Calculated properties

Zn2HgN6F6 (C2/m)
functional: DD-RSH-CAM
calculated E_g (direct): 9.343 eV

hexagonal diamond Si (P63/mmc)
functional: DFT-LDA
calculated band gap: 0.28 eV
experiment: band gap 1.2 eV (4-layer polytype, optical transmission)